AuZnIn in No. 216 / PET-OMAD-S (machine-learned potential) / shear modulus (Hill average): 10.37 GPa / Young's modulus (Hill average): 29.83 GPa / elastic constant C11: 91.34 GPa / elastic constant C12: 75.90 GPa / elastic constant C44: 12.63 GPa / Poisson's ratio (Hill average): 0.439
β-AuSe in C2/m, +1% uniaxial strain along [001] / r2SCAN+D3(BJ) / lattice constant a: 8.288 Å / lattice constant b: 3.681 Å / lattice constant c: 6.418 Å / density: 9.729 g/cm³ / mean distance to the nearest neighbour: 2.447 Å / shortest distance from Se to its first shell of neighbours: 2.430 Å [experiment: AuSe (C2/m): a = 8.363 Å (powder X-ray diffraction, on the paper's own axes)]
Ga<sub>2</sub>AlPAs<sub>2</sub> in No. 8 / MS-PBEl / calculated smallest direct gap: 1.709 eV
Hf2ZnN in P63/mmc, at 3 GPa / r²SCAN / lattice constant a: 3.203 Å / lattice constant c: 13.72 Å / density: 11.89 g/cm³ / mean distance to the nearest neighbour: 2.386 Å / shortest distance from Zn to its first shell of neighbours: 2.870 Å / longest distance from Zn to its first shell of neighbours: 3.203 Å
Nb<sub>3</sub>C<sub>2</sub>P in No. 194 / PET-MAD-S 1.6 (machine-learned potential) / shear modulus (Hill average): 129.7 GPa / Young's modulus (Hill average): 325.2 GPa / elastic constant C11: 356.7 GPa / elastic constant C12: 137.7 GPa / elastic constant C13: 152.8 GPa / elastic constant C33: 381.6 GPa
ScInGa2N4 in P2/m / GGA-PBEsol / volume: 11 Å³ per atom
Ca<sub>3</sub>CoC<sub>4</sub> in No. 12, +0.5% biaxial strain in the (100) plane / GGA-PBEsol / volume: 15 Å³ per atom
Cd<sub>2</sub>HgSSe<sub>2</sub> in No. 156 / MACE-MPA-0 (machine-learned potential) / lowest optical phonon at the zone centre (negative if imaginary): 24.54 cm⁻¹
In<sub>6</sub>NP<sub>5</sub> in No. 156 / PET-MAD-S 1.6 (machine-learned potential) (remark: without LO-TO splitting) / highest zone-center phonon frequency: 525 cm⁻¹
Fe4Ni5 in I4/mmm / MACE-MPA-0 (machine-learned potential) / lowest optical phonon at the zone centre (negative if imaginary): 148.4 cm⁻¹
MgZn2O3 in P-3m1 / DD-r2SCANH / calculated smallest direct gap: 4.664 eV [experiment: MgZn2O3 (alloy, P63mc): band gap 3.99 eV (film, optical transmission)]
Sr<sub>2</sub>ZnO<sub>3</sub> in No. 71 / MACE-MPA-0 (machine-learned potential) (remark: without LO-TO splitting) / highest zone-center phonon frequency: 513 cm⁻¹
PdAuZn in No. 8, -2.25% biaxial strain in the (001) plane / HSE / volume: 15 Å³ per atom
TaRuPtPd in No. 47 / PET-MAD-S 1.6 (machine-learned potential) (remark: without LO-TO splitting) / highest zone-center phonon frequency: 211 cm⁻¹
PdTl<sub>2</sub>F<sub>6</sub> in No. 225 / LDA (VWN) / calculated smallest direct gap: 1.566 eV
BaSr<sub>3</sub>Mg<sub>2</sub>Sb<sub>4</sub> in No. 8 / MACE-MPA-0 (machine-learned potential) / bulk modulus: 30 GPa
ZrTiZn<sub>10</sub> in No. 12 / PET-OMAD-S (machine-learned potential) / bulk modulus: 98 GPa
Sc<sub>3</sub>GeSe<sub>2</sub> in No. 71, -3% uniaxial strain along [100] / GGA-PBEsol (remark: without LO-TO splitting) / highest zone-center phonon frequency: 273 cm⁻¹
KIrSe<sub>2</sub> in No. 160 / GGA-PBEsol / formation energy: -0.6 eV per atom
Mg<sub>2</sub>AsP<sub>3</sub> in No. 5 / GGA-PBEsol / volume: 22 Å³ per atom
B<sub>5</sub>P<sub>3</sub>Sb<sub>2</sub> in No. 160, +1% biaxial strain in the (0001) plane / HSE / calculated smallest direct gap: 1.766 eV / energy relative to the unstrained cell: 3.076 meV/atom / mean in-plane stress, positive in tension: 3.443 GPa
Li<sub>3</sub>UO<sub>4</sub> in No. 139, +1% uniaxial strain along [100] / OFR2 / net magnetic moment: 0.1 μB per atom
VAu in P4/nmm, at 4 GPa / r2SCAN+SOC / density of states within about 0.2 eV of the Fermi level: 0.599 states/eV per atom / largest spin moment on one atom: 0.792 μB / largest orbital moment on one atom, in size: 0.004 μB
TiNb<sub>2</sub>Ta<sub>2</sub>N<sub>5</sub> in No. 156 / r2SCAN+SOC / density of states within about 0.2 eV of the Fermi level: 0.275 states/eV per atom
TiV2Ga4 in I4/mmm / GGA-PBEsol (remark: without LO-TO splitting) / highest zone-center phonon frequency: 322 cm⁻¹
Ba<sub>2</sub>AgAuSb<sub>2</sub> in No. 7, +1% uniaxial strain along [100] / HISS / volume: 32 Å³ per atom
ScAg<sub>2</sub>Al<sub>3</sub> in No. 191 / GGA-PBEsol / lowest optical phonon at the zone centre (negative if imaginary): -53.77 cm⁻¹
Ir4As4Se3S in R3 / HSE (remark: without LO-TO splitting) / highest zone-center phonon frequency: 371 cm⁻¹
La<sub>2</sub>YC<sub>3</sub>O<sub>9</sub>F<sub>3</sub> in No. 38 / r2SCAN-L (remark: doubtful) / hole mass (harmonic mean over directions): 2.567 m_e
rock-salt zirconium carbide, +2% uniaxial strain along [111] / GGA-PBEsol / lowest optical phonon at the zone centre (negative if imaginary): 424.4 cm⁻¹
Ba<sub>2</sub>Rh in No. 164, on the lattice of Ba2Au / SOGGA / density of states within about 0.2 eV of the Fermi level: 0.750 states/eV per atom / mean Fermi velocity: 3.997 10⁵ m/s
RbBa<sub>2</sub>TlI<sub>6</sub> in No. 146 / r²SCAN / mean electron effective mass: 1.31 electron masses